DFT results

| Formula | Space group | Case | Functional | Result |
|---|---|---|---|---|
| Ga10Si2O19(021) surface | Cmc2_1 | - | DFT-r2SCAN | surface energy σ 0.91 J/m2 |
| AlTi3N4 | Pm-3m | - | DFT-r2SCAN | elongation of the equilibrium crystal shape 1; flatness of the equilibrium crystal shape 1; Wulff-shape surface energy Σγ_hkl A_hkl/ΣA_hkl 1.39 J/m2; nanoparticle formation energy (size 5 nm) -1.576 eV atom⁻¹ |
| CsK2VSe4 | Pnma | - | DFT-r2SCAN | optical dielectric constant calculated with r2SCAN 4.55 |
| Cs5C16 | R-3m | - | r2SCAN+rVV10 | E_f -0.06 eV atom⁻¹ |
| Ni8Cu3ZnGa2Ge5 | Pm | - | DFT-r2SCAN | average volume per atom 13.1 Å3/atom |
| GaSn2Bi | I-42d | - | DFT-r2SCAN | E_f 0.04 eV atom⁻¹ |
| PtTiS4(100) surface | P2/m | - | r2SCAN+rVV10 | VBM depth below vacuum 6.29 eV |
| B14As3P11 | C2 | H in an interstitial position | the study of a defect (r2SCAN+rVV10, against HSE06's band edges) | defect formation enthalpy at mid-gap EF under the growth conditions most favourable to the defect 3.06 eV |
| Ta2WCo3Ga2As | C222 | - | DFT-HSE06 | calculated band-gap energy 0.98 eV |
| Sc17Ti4Ta4C21(101) surface | P-1 | - | DFT-r2SCAN | electron work function 2.91 eV |
| GdHfTaO6 | P21/c | elements: metals | DFT-r2SCAN | lowest antisite pair formation energy 0.09 eV |
| HgTiNbAsS2 | R3m | - | r2SCAN+rVV10 | magnetic moment per atom 0.00 μB per atom |
| TiAl2Ge | I4/mmm | (112) surface | DFT-r2SCAN | surface energy σ 1.12 J/m2 |
| Zn2P(10-11) surface | P-3m1 | - | DFT-r2SCAN | H2O adsorption energy ΔE_ads in the molecular state from r2SCAN -0.52 eV |
| HfNbO4 | C2/c | - | DFT-r2SCAN | maximum magnetic moment on an individual atom 0.44 μ_B; saturation magnetization 0.00 T; energy gain of the FM state over the most stable alternative spin configuration -5 meV per magnetic atom |
| strontium ferrate(VI) | P2_1/c | - | DFT-r2SCAN | D_calc 4.06 g/cm3; signed distance to the hull of all other phases (positive above) 42 meV/atom; E_coh per atom 4.83 eV atom⁻¹ |
| Li3YB2N4 | P-3m1 | - | PBEsol ΔSCF, scaled to measurement | estimated position of the lowest-energy 4f–5d absorption of trivalent cerium 2.53 eV |
| NiPdF8(100) surface | C2 | no spin | r2SCAN+rVV10 | VBM depth below vacuum 9.70 eV |
| Sc2MgC | P63/mmc | - | DFT-r2SCAN | maximum magnetic moment on an individual atom 0.11 μ_B; saturation magnetization 0.00 T; spin polarization ratio at the Fermi energy (absolute value) 0.00 % |
| BaSr(O2)2 | C2/m | - | DFT-HSE06 | calculated minimum vertical gap between the valence and conduction bands 4.10 eV |
| Mg3Se2S | Immm | - | DD-r2SCANH with spin-orbit coupling | excess of the smallest direct bandgap over the fundamental bandgap at the DD-r2SCANH level 0.08 eV |
| Nb3Ni6Al2(111) surface | Im-3m | no spin | DFT-r2SCAN | surface energy σ 2.46 J/m2 |
| RbKBi(BO3)(CO3) | R-3m | (0001)-oriented surface, against: Si | band alignment (HSE06, as a correction to r2SCAN+rVV10) | ΔEc relative to Si (HSE06, lowest-energy surface) 4.56 eV; HSE06 hole injection barrier from silicon at the most stable surface -1.02 eV; HSE06 carrier barrier min(ΔEc, ΔEv) from Si -1.02 eV |
| Na2Ca2SiTe | R-3m | - | r2SCAN+rVV10 | E_f -0.79 eV atom⁻¹ |
| CdGe11Se12 | Pmc2_1 | - | r2SCAN+rVV10 | signed distance to the hull of all other phases (positive above) 24 meV/atom |
| NiCo4Te10 | Pnnm | - | DFT-r2SCAN | average volume per atom 22.7 Å3/atom |
| PdSn2(110) surface | Fm-3m | - | DFT-PBEsol | surface energy σ 0.74 J/m2 |
| NiPd3(001) surface | P4/mmm | - | DFT-r2SCAN | surface energy σ 1.68 J/m2 |
| GaAlSb2 | I-42d | - | an optimally tuned hybrid with spin-orbit coupling | calculated band-gap energy 1.20 eV |
| tin(IV) fluoride | I4/mmm | - | evGW0 | calculated band-gap energy 8.29 eV |
| ZnAl6As4Se4 | P-42_1m | - | r2SCAN+rVV10 | calculated band-gap energy 2.01 eV |
| Ga4SbAs3 | P-43m | - | r2SCAN+rVV10 | average volume per atom 23.9 Å3/atom |